LiBiS3 (space group R-3c) by DFT (PBEsol) (remark: doubtful: it relaxed to a cell whose proportions differ from the given one's by over 8%) → lowest q = 0 optical phonon frequency ν_opt (minus sign if imaginary) -109.6 cm-1
wurtzite beryllium selenide by r2SCAN meta-GGA → cell volume per atom 17 Å^3/atom
Au3Zn (space group Pm-3m) by WC → cell volume per atom 17 Å^3/atom; vs experiment: Au3Zn (Cmce): volume = 16.26 Å³/atom (diffraction)
Ga2PAs (space group R3m) by PBE+D3 → formation enthalpy -0.4 eV per atom
CoNi3 (space group Cmmm) by vdW-DF-cx → average DOS within approximately ±0.2 eV of the Fermi level 1.381 states/eV per atom, average electron speed at the Fermi level 2.428 10⁵ m/s, spin polarization near the Fermi level -77.48 %, largest atomic spin magnetic moment 1.643 Bohr magnetons; vs experiment: CoNi3 (Fm-3m): ordered moment = 1.9 μB (for Co, neutron diffraction)
Be4I5Br3 (space group P1), under biaxial strain of -0.5% in the (001) plane by DFT-LDA (remark: doubtful) → CBM effective mass 0.46 m_e
rhombohedral Al4C3 (space group R-3m), +1.5% biaxial strain in the (0001) plane by DFT (PBE) → lattice strain perpendicular to the (0001) planes -0.432 %
KBiTi2O6 (space group Fm-3m) by DFT (PBEsol) → calculated min. direct gap 1.664 eV; vs experiment: K0.5Bi0.5TiO3 (alloy, P4mm): optical gap = 3.01 eV (ceramic, direct, (αhν)^2 plot, UV-visible Tauc plot)
CdHgZn3Te5 (space group Cm), uniaxial [001] strain of +2% by PBE+D4 → CBM effective mass 0.05 m_e
ZnCdAl (space group P4mm), -3% uniaxial strain along [110], other dimensions held by DFT (PBEsol) (remark: doubtful) → maximum distance from Zn to its first-shell neighbors 2.868 Å
cubic zirconium oxide (space group Fm-3m) by DFT (PBEsol) → cell volume per atom 11 Å^3/atom; vs experiment: volume = 11.34 Å³/atom (diffraction)
Mn2HgCd (space group Fm-3m), uniaxial [111] strain of +1.2% by DFT-LDA → magnetic moment 0.0 μB per atom
Sc4CuAgAl2 (space group P4/mmm) by MACE-MPA-0 (machine-learned potential) → single-crystal elastic constant C44 71.33 GPa
CdZn4Se5 (space group I-4m2), [110]–[001] shear strain: +0.75% by DFT (PBEsol) → CBM effective mass 0.08 m_e
Mn2Ge2Se2TeS (space group Pm) by rVV10 (remark: not the ground state; doubtful) → average DOS within approximately ±0.2 eV of the Fermi level 0.205 states/eV per atom, spin polarization near the Fermi level -31.32 %
CoBr2 (cobalt dibromide), two-dimensional crystal, at the lattice parameters of CoCl2 by DFT (PBEsol) → magnetic moment 1.0 μB per atom
HfGeTi2O8 (space group P422), P = 10 GPa by PET-OMat-S (machine-learned potential) → cell volume per atom 10 Å^3/atom
Si7C4Ge3 (space group R3m), P = 0.5 GPa by GFN1-xTB (tight binding) → cell volume per atom 16 Å^3/atom
C15 NbCr2 (space group Fd-3m), +2.4% biaxial strain in the (001) plane by DFT (PBE) → average DOS within approximately ±0.2 eV of the Fermi level 1.070 states/eV per atom
MgGeN2 (magnesium germanium nitride) (space group R-3m) by HSE06@PBE → calculated min. direct gap 4.110 eV; vs experiment: MgGeN2 (Pna21): band gap = 4.28 eV (film, optical transmittance)
Gd2TiN3 (space group Immm), under biaxial strain of +1% in the (100) plane by DFT (PBEsol) → a 3.241 Å, lattice parameter b 4.764 Å, lattice constant c 10.10 Å, density 8.615 g/cm3, ⟨dNN⟩ 2.257 Å, shortest Ti–X distance (X in the first shell) 2.181 Å
GaBP2 (space group R3m) by DFT-LDA → single-crystal elastic constant C33 294.0 GPa, single-crystal elastic constant C44 76.44 GPa, Poisson's ratio νH in the Hill approximation 0.209, empirical Vickers hardness estimate 12.62 GPa, longitudinal wave velocity of the polycrystalline aggregate 7.682 km/s, aggregate shear-wave velocity VS 4.657 km/s
AgSbOSe (space group P3m1) by DFT (PBEsol) → cell volume per atom 20 Å^3/atom
cubic niobium(III) nitride by r2SCAN meta-GGA → average electron speed at the Fermi level 8.992 10⁵ m/s, isotropic shear modulus μ (Hill approximation) 128.0 GPa, aggregate Young's modulus Y (VRH) 339.5 GPa, ΔE relative to P63/mmc 203.7 meV per atom, Poisson's ratio νH in the Hill approximation 0.326, longitudinal wave velocity of the polycrystalline aggregate 7.744 km/s; vs experiment: shear modulus = 165 GPa (Voigt average of elastic constants measured by neutron scattering), Young's modulus = 400 GPa (sound velocity), Poisson's ratio = 0.26 (sound velocity); NbN (hexagonal epsilon-NbN, P63/mmc): longitudinal speed of sound = 8.77 km/s (ceramic, 300 K, ultrasonic interferometry)